First-principles data

Formula	Space group	System	Method	Result	observed
ScIrRhGa	F-43m, cubic	-	r²SCAN	near-Fermi-level density of states (DOS, window half-width ≈ 0.2 eV) 0.152 states/eV per atom; Fermi-surface average of v_F 4.743 10⁵ m/s	-
Hf2GeN	P63/mmc, hexagonal	with the lattice vectors of Ti2GeN	HSE03+SOC	near-Fermi-level density of states (DOS, window half-width ≈ 0.2 eV) 0.252 states/eV per atom	-
NbWS4	C2/m, monoclinic	-	rVV10	near-Fermi-level density of states (DOS, window half-width ≈ 0.2 eV) 0.539 states/eV per atom; G_H 31.24 GPa; Hill-averaged Young's modulus 77.72 GPa; ν_VRH 0.244	-
Mg3Ir2RhAl3	P-62m, hexagonal	-	LDA	near-Fermi-level density of states (DOS, window half-width ≈ 0.2 eV) 0.381 states/eV per atom	-
VPd7	I4/mmm, tetragonal	uniaxially strained by +2% along [110]	r²SCAN	near-Fermi-level density of states (DOS, window half-width ≈ 0.2 eV) 0.855 states/eV per atom; energy relative to the unstrained structure 3.400 meV per atom; applied uniaxial stress (σ > 0 for tension) 3.623 GPa	-
Ga4AlN2As3	R3m, rhombohedral	-	optB86b-vdW	near-Fermi-level density of states (DOS, window half-width ≈ 0.2 eV) 0.110 states/eV per atom	-
Li2AuIn	F-43m, cubic	-	LDA	near-Fermi-level density of states (DOS, window half-width ≈ 0.2 eV) 0.295 states/eV per atom; Fermi-surface average of v_F 10.78 10⁵ m/s	-
ThSi2-type yttrium disilicide	I41/amd, tetragonal	uniaxially strained by +3% along [100]	HISS	near-Fermi-level density of states (DOS, window half-width ≈ 0.2 eV) 0.308 states/eV per atom; energy relative to the unstrained structure 2.810 meV per atom; applied uniaxial stress (σ > 0 for tension) 1.595 GPa	-
La2Au4Zn2GaSn	C222, orthorhombic	-	r²SCAN	near-Fermi-level density of states (DOS, window half-width ≈ 0.2 eV) 0.529 states/eV per atom	-
Mg5Y	Cmmm, orthorhombic	[001]–[100] shear strain: +3.6%	AM05	near-Fermi-level density of states (DOS, window half-width ≈ 0.2 eV) 0.606 states/eV per atom	-
HfAgGa2	P4/mmm, tetragonal	-	optB86b-vdW	near-Fermi-level density of states (DOS, window half-width ≈ 0.2 eV) 0.326 states/eV per atom; Fermi-surface average of v_F 7.077 10⁵ m/s	-
AgTeF6	Fm-3m, cubic	biaxial ε_∥ = +1.6%, (111) plane	r²SCAN	near-Fermi-level density of states (DOS, window half-width ≈ 0.2 eV) 0.179 states/eV per atom; energy relative to the unstrained structure 0.556 meV per atom; avg. in-plane stress (+ = tension) 0.282 GPa	-
AgLaRu2Ge2	P4mm	-	r²SCAN+rVV10	near-Fermi-level density of states (DOS, window half-width ≈ 0.2 eV) 0.285 states/eV per atom	-
Pd2GeSb	Pmc21, orthorhombic	with the lattice vectors of Rh2GeSb	vdW-DF-cx	near-Fermi-level density of states (DOS, window half-width ≈ 0.2 eV) 0.443 states/eV per atom	-
Mg2Ge	P4/nmm	-	TASK	near-Fermi-level density of states (DOS, window half-width ≈ 0.2 eV) 0.169 states/eV per atom	-
SrZn2CdGa	I4mm, tetragonal	-	HSE	near-Fermi-level density of states (DOS, window half-width ≈ 0.2 eV) 0.348 states/eV per atom	-
Cu3Au-type TiPt3	-	uniaxially strained by +1% along [111]	optB86b-vdW	near-Fermi-level density of states (DOS, window half-width ≈ 0.2 eV) 0.461 states/eV per atom; Fermi-surface average of v_F 2.436 10⁵ m/s; energy relative to the unstrained structure 1.655 meV per atom; applied uniaxial stress (σ > 0 for tension) 3.595 GPa	-
Zn2LaInSi	I4mm, tetragonal	with the lattice vectors of Mg2LaInSi	SCAN	near-Fermi-level density of states (DOS, window half-width ≈ 0.2 eV) 0.565 states/eV per atom	-
HfWAu8	Cmmm, orthorhombic	-	OFR2	near-Fermi-level density of states (DOS, window half-width ≈ 0.2 eV) 0.503 states/eV per atom	-
Ru2Rh	P63/mmc	-	r²SCAN	near-Fermi-level density of states (DOS, window half-width ≈ 0.2 eV) 0.962 states/eV per atom; polarization-averaged intraband plasma energy 7.857 eV; basal-plane Drude plasma energy ħω_p 8.047 eV; free-carrier plasma energy in the c direction 7.461 eV; bulk resistivity × MFP, directional mean 4.883 10⁻¹⁶ Ω m²; in-plane ρ_0 × λ (⊥ c) 4.717 10⁻¹⁶ Ω m²	-
tetragonal SrCuO2	-	-	LDA	near-Fermi-level density of states (DOS, window half-width ≈ 0.2 eV) 0.180 states/eV per atom; Fermi-surface average of v_F 6.731 10⁵ m/s	-
Zr2S	P63/mmc, hexagonal	uniaxially strained by +1.5% along [0001]	GGA-PBEsol	near-Fermi-level density of states (DOS, window half-width ≈ 0.2 eV) 0.491 states/eV per atom; energy relative to the unstrained structure 2.976 meV per atom; applied uniaxial stress (σ > 0 for tension) 3.068 GPa	-
AlTaPt2	Pmm2, orthorhombic	-	optB88-vdW	near-Fermi-level density of states (DOS, window half-width ≈ 0.2 eV) 0.441 states/eV per atom; Fermi-surface average of v_F 4.699 10⁵ m/s	-
MoV2S4Se2	P-3m1, trigonal	-	r²SCAN+rVV10	near-Fermi-level density of states (DOS, window half-width ≈ 0.2 eV) 0.492 states/eV per atom; spin polarisation in the vicinity of the Fermi level 58.01 %; largest atomic spin magnetic moment 1.168 μB	-
NbSTe	P3m1, trigonal	-	PBEsol+SOC	near-Fermi-level density of states (DOS, window half-width ≈ 0.2 eV) 0.801 states/eV per atom	-
Ti2PdSb3	P-4m2	on the lattice of Hf2PdSb3	LDA	near-Fermi-level density of states (DOS, window half-width ≈ 0.2 eV) 0.803 states/eV per atom	-
AlPt	P4/mmm, tetragonal	-	r²SCAN-L	near-Fermi-level density of states (DOS, window half-width ≈ 0.2 eV) 0.331 states/eV per atom	-
RhGeO4	Cmmm	-	GGA-PBEsol	near-Fermi-level density of states (DOS, window half-width ≈ 0.2 eV) 0.481 states/eV per atom; G_H 109.2 GPa; Hill-averaged Young's modulus 285.5 GPa; ν_VRH 0.307; longitudinal acoustic velocity (polycrystalline average) 7.656 km/s; transverse elastic wave velocity in the polycrystal 4.042 km/s	-
TaInO2	R-3m, rhombohedral	-	PBEsol+SOC	near-Fermi-level density of states (DOS, window half-width ≈ 0.2 eV) 0.448 states/eV per atom	-
Fe5NiGa2	I4/mmm	-1% biaxial strain in the (100) plane	optB86b-vdW	near-Fermi-level density of states (DOS, window half-width ≈ 0.2 eV) 0.737 states/eV per atom; spin polarisation in the vicinity of the Fermi level -45.44 %; largest atomic spin magnetic moment 2.364 μB	-
LaRu2Si2N	I4/mmm	-	HSE	near-Fermi-level density of states (DOS, window half-width ≈ 0.2 eV) 0.130 states/eV per atom; G_H 71.96 GPa; Hill-averaged Young's modulus 191.6 GPa; single-crystal elastic constant C11 275.5 GPa; single-crystal elastic constant C12 130.5 GPa; single-crystal elastic constant C13 153.0 GPa	-
rock-salt zirconium(III) nitride	-	biaxial ε_∥ = -1.6%, (110) plane	GGA-PBEsol	near-Fermi-level density of states (DOS, window half-width ≈ 0.2 eV) 0.316 states/eV per atom; Fermi-surface average of v_F 10.38 10⁵ m/s; polarization-averaged intraband plasma energy 8.965 eV; bulk resistivity × MFP, directional mean 6.619 10⁻¹⁶ Ω m²; energy relative to the unstrained structure 9.416 meV per atom; avg. in-plane stress (+ = tension) -8.556 GPa	ZrN (Fm-3m): plasma energy = 7.66 eV (film, 295 K, Drude-Lorentz fit to published optical spectra)